First-principles data

Calculations on MoO3-II with GW (G0W0@PBEsol) yield a theoretical band gap of 3.20 eV. Measurements on MoO3 (orthorhombic alpha-MoO3, Pnma) find a band gap of 3.2 eV.